Simulation summary

DFT (PBE) run on Ag2MgHfO4 [C2/c, #15] finished: formation energy from the elements = -2.01 eV per atom
r2SCAN+U run on LaMn6O12 [R-3] finished: volume per atom = 10.5 A^3/atom
G0W0 from r2SCAN run on CsAlSeI2 [Immm, #71], start: r²SCAN finished: minimum direct G0W0 band gap (r2SCAN starting point) = 5.10 eV, direct QP gap minus fundamental QP gap (G_0W_0 from r2SCAN) = 0.00 eV
DFT (r2SCAN) run on BaEuSi4 [P-3m1] finished: calculated density = 4.79 g/cm^3, E_hull (compound itself excluded from the hull) = 41 meV atom⁻¹, crystal binding energy relative to isolated atoms = 4.29 eV per atom, D(E_F) = 0.35 per eV per atom
DFT (r2SCAN) run on Sc2HgAl [Fm-3m] finished: magnetic moment = 0.05 Bohr magnetons per atom
DFT (PBE) run on delafossite CuScO2 [R-3m] finished: volume per atom = 13.0 A^3/atom; vs lab value: volume 12.75 Å³/atom (diffraction)
r2SCAN+rVV10 run on CsFeO2 [C2/c, #15] finished: calculated density = 4.59 g/cm^3, crystal binding energy relative to isolated atoms = 4.55 eV per atom
G0W0 from r2SCAN run on LiPF6 [R-3, #148], start: r²SCAN finished: minimum direct G0W0 band gap (r2SCAN starting point) = 14.25 eV, direct QP gap minus fundamental QP gap (G_0W_0 from r2SCAN) = 0.00 eV
DFT (r2SCAN) run on La2PdGe6 [Cm, #8] finished: calculated density = 6.78 g/cm^3, E_hull (compound itself excluded from the hull) = 61 meV atom⁻¹, crystal binding energy relative to isolated atoms = 4.51 eV per atom, D(E_F) = 0.26 per eV per atom; vs lab value: La2PdGe6 (La2AlGe6 type, C2/m): density 7.09 g/cm³ (single crystal, X-ray density, single-crystal X-ray diffraction)
DFT (PBE) run on Na5Ni3H12 [Im-3m, #229] finished: formation energy from the elements = -0.15 eV per atom
r2SCAN+U run on Cd2Mn3O8 [C2/m, #12] finished: calculated minimum direct band gap = 1.84 eV
hybrid DFT (HSE06) run on LiMn2FeO4 [Pmn2_1, #31] finished: formation energy from the elements = -1.94 eV per atom
DFT (r2SCAN) run on Na2Ni(SO4)F2 [C2/m, #12] finished: magnetic moment = 0.00 Bohr magnetons per atom
DFT (r2SCAN) run on Gd3AlO6 [Cmc2_1, #36] finished: volume per atom = 13.6 A^3/atom
DFT (r2SCAN) run on Li2AgPS4 [I-42m, #121] finished: calculated density = 2.93 g/cm^3, crystal binding energy relative to isolated atoms = 3.46 eV per atom
r2SCAN+D4 run on N2S3O [P2_1, #4] finished: magnetic moment = 0.00 Bohr magnetons per atom
DFT (r2SCAN) run on γ-MnSe finished: calculated minimum direct band gap = 2.46 eV; vs lab value: MnSe (P63mc): band gap 3.5 eV (nanostructure, optical gap)
DFT (PBEsol) run on LaRu2AsP [P4/nmm, #129] (remark: metallic, and in good metals electrons carry most of the heat) finished: Debye sound velocity = 2.92 km s⁻¹, longitudinal sound velocity along the fastest direction = 6.21 km s⁻¹, minimum sound velocity over all directions = 1.94 km s⁻¹, acoustic impedance Z (polycrystal) = 40.6 MRayl, κ_min (Cahill, 300 K) = 0.78 W/(m·K)
DFT (r2SCAN) run on Zr2WNiSi2 [P-62m] finished: bulk elastic modulus = 175 GPa
DFT (PBE) run on half-Heusler HoPdSb (remark: 4f moments left out) finished: magnetic moment = 0.00 Bohr magnetons per atom
DFT (PBE) run on Ni8Zn2Al3Si3 [R3, #146] finished: calculated density = 6.64 g/cm^3, E_hull (compound itself excluded from the hull) = 4 meV atom⁻¹, crystal binding energy relative to isolated atoms = 4.54 eV per atom, D(E_F) = 0.16 per eV per atom
PBEsol+DMFT at 600 K with a fixed double counting, paramagnetic run on Ni4RhH4 [I4/m, #87] finished: gap in the paramagnetic DMFT spectral function = 0.0 eV, ratio of the DMFT effective mass to the band mass = 1.6, coefficient of the T-linear electronic heat capacity per formula unit in DMFT = 28.7 mJ/(mol K²), maximum DMFT instantaneous local moment √⟨m_z²⟩ = 1.17 μ_B, largest screened local moment along one axis from paramagnetic DMFT = 0.2 μ_B
DFT (r2SCAN) run on LiCrSe2 [Cmmm, #65] finished: calculated density = 4.87 g/cm^3, crystal binding energy relative to isolated atoms = 3.59 eV per atom, D(E_F) = 0.106 per eV per atom
DFT (r2SCAN) run on Cs2HgZnF6 [Fm-3m, #225] finished: calculated density = 6.36 g/cm^3, E_hull (compound itself excluded from the hull) = -1 meV atom⁻¹, crystal binding energy relative to isolated atoms = 3.36 eV per atom
r2SCAN+rVV10 run on KZnSeF [P4/nmm, #129] finished: calculated minimum direct band gap = 0.66 eV
DFT (r2SCAN) run on Ca2Rh3O8 [R-3m, #166] (remark: the magnetic order is undecided) finished: maximum on-site magnetic moment = 0.41 μ_B, μ_0M = 0.07 T, abs((N_↑ − N_↓)/(N_↑ + N_↓)) at E_F = 91 %, FM stabilisation energy against the most favourable competing order = -6 meV per magnetic atom
HSEsol run on Rb2CuAuBr6 [P2_1/c, #14] finished: volume per atom = 31.9 A^3/atom
DFT (r2SCAN) run on 5H-CaAlSi [P-6m2, #187] finished: calculated density = 2.37 g/cm^3, E_hull (compound itself excluded from the hull) = -3 meV atom⁻¹, crystal binding energy relative to isolated atoms = 3.89 eV per atom, D(E_F) = 0.36 per eV per atom
DFT (r2SCAN) run on Ba2IrPt2B2 [C2/m, #12] finished: formation energy from the elements = -0.58 eV per atom
PBEsol+U+V run on RbCoF4 [Cmcm, #63], element: Co finished: average Hubbard interaction ⟨U⟩ by the linear-response (LR) method = 5.99 eV, linear-response inter-site V averaged over the ligands = 1.27 eV, fraction of d character at the top of the valence band in PBEsol+U+V = 15 %
DFT (r2SCAN) run on Pb3WO6 [C2, #5] finished: calculated density = 9.26 g/cm^3, crystal binding energy relative to isolated atoms = 5.04 eV per atom
r2SCAN+U run on Cs2NiO2(O2) [C2/m, #12] finished: maximum on-site magnetic moment = 0.81 μ_B, μ_0M = 0.00 T, FM stabilisation energy against the most favourable competing order = -1 meV per magnetic atom